cubic SnTe by HISS -> calculated band gap 0.4 eV; vs observed: band gap = 0.18 eV (rock salt)
monoclinic BaSe3 [C2/m] by r2SCAN -> volume 30 Å³/atom; vs observed: BaSe3 (P-421m): volume = 28.15 Å³/atom (diffraction)
tetragonal VGeO4 [I-4] by HSE06 -> lowest optical phonon at the zone centre (negative if imaginary) 131.1 cm⁻¹
tetragonal ordered Hf1.5Ti0.5Pd [P4mm], (001) in-plane biaxial strain of -1.6% by r2SCAN -> lowest optical phonon at the zone centre (negative if imaginary) 61.79 cm⁻¹
ZrTiPd2Cu2Al2 [P-4m2] by PBEsol -> formation energy -0.6 eV/atom
orthorhombic W2Mo2Ru3Pt [Cmm2] by LDA -> density of states within about 0.2 eV of the Fermi level 0.924 states/eV per atom
orthorhombic WNbRuNi [Pmmm] by HISS -> calculated band gap 0.0 eV
monoclinic ordered Sn0.25Si0.75 [C2/m] by r2SCAN -> lattice constant a 13.41 Å, lattice constant b 4.045 Å, lattice constant c 7.003 Å, density 3.598 g/cm³, mean distance to the nearest neighbour 2.411 Å, β of the conventional cell 99.59 °
monoclinic RbNaCdO2 [C2/m] by r2SCAN -> mean electronic relative permittivity 3.562, long-wavelength refractive index (mean over directions) 1.887
monoclinic Li2AlRhO4 [P2/m] by r2SCAN -> lowest optical phonon at the zone centre (negative if imaginary) 165.1 cm⁻¹
tetragonal PdAuIn2 [P4/mmm] by SevenNet-l3i5 (machine-learned potential) (remark: doubtful: it relaxed to a cell whose proportions differ from the given one's by over 8%) -> volume 19 Å³/atom
monoclinic Al2C3 [C2/m] by MGGAC -> density of states within about 0.2 eV of the Fermi level 0.201 states/eV per atom
Sr4As2BrI [R-3m] by LDA -> volume 32 Å³/atom
orthorhombic ScZr2ZnCu2Al3 [Amm2] by r²SCAN+D3(BJ) -> volume 17 Å³/atom
rhombohedral VB3 [R-3m], constrained to the WB3 lattice by PBEsol (remark: without LO-TO splitting) -> highest zone-center phonon frequency 909 cm-1
hexagonal CaCu2Al [P6_3/mmc] by PBEsol -> lowest optical phonon at the zone centre (negative if imaginary) 56.09 cm⁻¹, resistivity from phonons at 300 K (in the basal plane) 5.162 μΩ cm, resistivity from phonons at 300 K (along c) 19.40 μΩ cm, electron-phonon coupling constant λ 0.296, electrons' mean free path at 300 K 14.82 nm
tetragonal ordered Rb0.5Li0.5Cl [P4/nmm], uniaxial [001] strain of +2.4% by r2SCAN -> mean transverse strain -0.208 %
tetragonal HfIrCuSn [I-4m2] by PET-OMAD-S (machine-learned potential) (remark: doubtful: the cell is unstable against strain in DFT) -> elastic constant C44 68.56 GPa, Poisson's ratio (Hill average) 0.437, longitudinal speed of sound in a polycrystal 3.758 km/s, transverse speed of sound in a polycrystal 1.253 km/s, elastic Debye temperature 166.9 K
rhombohedral Cd3HgSb4As4 [R3m], (0001) in-plane biaxial strain of +4.5% by AM05 (remark: doubtful) -> energy relative to the unstrained cell 20.54 meV/atom
monoclinic BaAg2TiF8 [P2/m] by PET-MAD-S 1.6 (machine-learned potential) (remark: without LO-TO splitting) -> highest zone-center phonon frequency 587 cm-1
RuNi2AgAl4 [P4/mmm] by r2SCAN -> volume 13 Å³/atom
cubic BaFeO3 [Pm-3m], (111) in-plane biaxial strain of -1.2% by PET-OMat-S (machine-learned potential) (remark: without LO-TO splitting) -> highest zone-center phonon frequency 446 cm-1
wurtzite BP, uniaxial [0001] strain of -3.6% by LDA -> energy relative to the unstrained cell 23.43 meV/atom, uniaxial stress, positive in tension -18.87 GPa
CoNiTe4 [P2/m] by BEEF-vdW -> volume 24 Å³/atom